Calculated properties

Formula  Symmetry  Case  experimental value  Theory  Remark  Result
PdCoFe2  No. 139  fixed Fe2CoNi cell  -  DFT-PBEsol  -  average DOS within approximately ±0.2 eV of the Fermi level 1.214 states/eV per atom; avg. Fermi velocity vF 2.764 10⁵ m/s; spin polarisation in the vicinity of the Fermi level 8.31 %; highest spin moment of any atom 2.374 μ_B; magneto-crystalline anisotropy energy per atom (positive values indicate an easy axis) 0.014 meV per atom; magnetocrystalline anisotropy energy density (positive for an easy axis) 0.205 MJ/m³
AlPd2Nb  No. 123  -  -  AM05  -  average DOS within approximately ±0.2 eV of the Fermi level 0.616 states/eV per atom; avg. Fermi velocity vF 4.782 10⁵ m/s
Bi2Lu2Cs2S  No. 139  +2.4% [100] uniaxial strain, lateral dimensions fixed  -  hybrid DFT (HSE06)  -  average DOS within approximately ±0.2 eV of the Fermi level 0.190 states/eV per atom
Ruddlesden-Popper MoSr2O4  -  -  -  SCAN  -  average DOS within approximately ±0.2 eV of the Fermi level 0.334 states/eV per atom
CoYSm  No. 71  under biaxial strain of -0.5% in the (100) plane  -  DFT-PBEsol  doubtful  average DOS within approximately ±0.2 eV of the Fermi level 3.636 states/eV per atom; spin polarisation in the vicinity of the Fermi level 78.01 %; highest spin moment of any atom 5.538 μ_B; elastic strain energy 0.276 meV per atom; average of the two in-plane principal stresses (tension taken as positive) -0.319 GPa
AgPt2PdO6  No. 65  -  -  WC  -  average DOS within approximately ±0.2 eV of the Fermi level 0.376 states/eV per atom
Zr4C2SbS  No. 187  -  -  TM  -  average DOS within approximately ±0.2 eV of the Fermi level 0.337 states/eV per atom
ZnPt5Fe2  No. 139  fixed Fe2Ni5Zn cell  -  DFT-PBEsol  -  average DOS within approximately ±0.2 eV of the Fermi level 0.798 states/eV per atom; spin polarisation in the vicinity of the Fermi level 19.87 %; highest spin moment of any atom 1.652 μ_B
IrCo5Mo2  No. 38  -  -  DFT-PBEsol  -  average DOS within approximately ±0.2 eV of the Fermi level 0.836 states/eV per atom; spin polarisation in the vicinity of the Fermi level 4.63 %; highest spin moment of any atom 0.535 μ_B
AgNiTi4  No. 123  +2% equibiaxial strain in (110), other strain components zero  -  hybrid DFT (HSE06)  -  average DOS within approximately ±0.2 eV of the Fermi level 0.538 states/eV per atom; elastic strain energy 11.04 meV per atom; average of the two in-plane principal stresses (tension taken as positive) 5.242 GPa
AuNb  No. 123  under biaxial strain of +1% in the (001) plane  -  rSCAN  -  average DOS within approximately ±0.2 eV of the Fermi level 0.710 states/eV per atom; avg. Fermi velocity vF 5.786 10⁵ m/s
NiPtCo  No. 156  under biaxial strain of +3% in the (11-20) plane  -  DFT (r2SCAN)  -  average DOS within approximately ±0.2 eV of the Fermi level 1.025 states/eV per atom; avg. Fermi velocity vF 3.655 10⁵ m/s; spin polarisation in the vicinity of the Fermi level -69.33 %; highest spin moment of any atom 2.055 μ_B
W8Al  No. 139  -  -  SG4  -  average DOS within approximately ±0.2 eV of the Fermi level 0.546 states/eV per atom
VNaS2  No. 160  -  -  DFT (r2SCAN)  not the ground state; doubtful: the cells may be in different spin or electronic states, so their differences needn't come from the stated change  average DOS within approximately ±0.2 eV of the Fermi level 0.451 states/eV per atom; avg. Fermi velocity vF 0.698 10⁵ m/s; highest spin moment of any atom 1.861 μ_B
Bi2In2Au5  No. 164  -  -  DFT (r2SCAN)  doubtful: it relaxed to a cell whose proportions differ from the given one's by over 8%  average DOS within approximately ±0.2 eV of the Fermi level 0.380 states/eV per atom
Sn2CoSrGe  No. 107  -  -  DFT-PBEsol  -  average DOS within approximately ±0.2 eV of the Fermi level 0.483 states/eV per atom; shear modulus (VRH average) 33.91 GPa; VRH Young's modulus 88.07 GPa; C11 115.5 GPa; C12 45.92 GPa; C13 53.52 GPa
Sc5P4S  No. 139  9 GPa  -  DFT (r2SCAN)  -  average DOS within approximately ±0.2 eV of the Fermi level 0.182 states/eV per atom
LaPtAlO6  P312  -2% biaxial strain in the (10-10) plane  -  vdW-DF3-opt1  -  average DOS within approximately ±0.2 eV of the Fermi level 0.865 states/eV per atom
ReNi4Pd2Zn  P-4m2  -  -  hybrid DFT (HSE06)  -  average DOS within approximately ±0.2 eV of the Fermi level 0.379 states/eV per atom
Te3Se4  No. 12  -  -  PBEsol+D3  -  average DOS within approximately ±0.2 eV of the Fermi level 0.129 states/eV per atom
β-Co  -  -  Co (cubic close-packed (fcc), nanocrystalline, Fm-3m): ordered moment = 1.8 μB (film, 21.6 nm, for Co, 300 K, SQUID magnetometry)  PBEsol+SOC  -  average DOS within approximately ±0.2 eV of the Fermi level 1.151 states/eV per atom; highest spin moment of any atom 1.624 μ_B; highest atom-resolved orbital moment mL in absolute value 0.068 μ_B
VCu3  Pmmn  -  -  MS2  -  average DOS within approximately ±0.2 eV of the Fermi level 0.501 states/eV per atom
RhIr3  No. 139  -  -  DFT (LDA)  -  average DOS within approximately ±0.2 eV of the Fermi level 1.021 states/eV per atom; avg. Fermi velocity vF 5.523 10⁵ m/s
In3Te4  No. 166  under uniaxial strain of +1.5% in the [0001] direction  -  vdW-DF  -  average DOS within approximately ±0.2 eV of the Fermi level 0.201 states/eV per atom